DFT results

beta-N₄Si₃(0001) surface [#176], 4.3 Å thick by HSE06@PBE -> VBM depth below vacuum 6.7 eV
rhombohedral GeSe [#160], 2D sheet, 2 monolayers by vdW-DF-C09 (remark: doubtful) -> VBM depth below vacuum 5.5 eV [observed: GeSe (orthorhombic (GeS-type, Pnma)): ionisation energy 5.47 eV (photoemission)]
trigonal Al₂InP₃(112̄0) surface [#156], 4.0 Å thick by PBE -> VBM depth below vacuum 5.7 eV
AlB2N3, sheet by r²SCAN -> VBM depth below vacuum 5.7 eV
HfO₂, (010) slab, thickness ≈ 8 Å, Ti substituted for the outermost Hf by PBEsol -> VBM depth below vacuum 4.8 eV
tetragonal O₂PbSn [#99], 2D sheet, 3 monolayers by HSE06@PBE (remark: doubtful) -> VBM depth below vacuum 6.0 eV
monoclinic S₃SeSn₂ [#6], 2D sheet, 2 monolayers by PBEsol+D3(BJ) -> VBM depth below vacuum 6.3 eV
GaBAs2 [R3m], (11-20) surface, 7.4 Å film by PBEsol -> VBM depth below vacuum 5.0 eV
Bi₂GeTe₄, 2D sheet by PBEsol (remark: doubtful) -> VBM depth below vacuum 5.2 eV
BiI₂LaO₂, arsenic on the bismuth site in a sheet, 1-in-4 replacement by PBE (remark: doubtful) -> VBM depth below vacuum 6.4 eV
orthorhombic I₃S₂SbSn₂ [#36], 2D sheet, 1-layer by rev-vdW-DF2 -> VBM depth below vacuum 5.7 eV
LaH2F [P6/mmm], (11-20) surface, 4.1 Å film by PBE+D3(BJ) -> VBM depth below vacuum 4.8 eV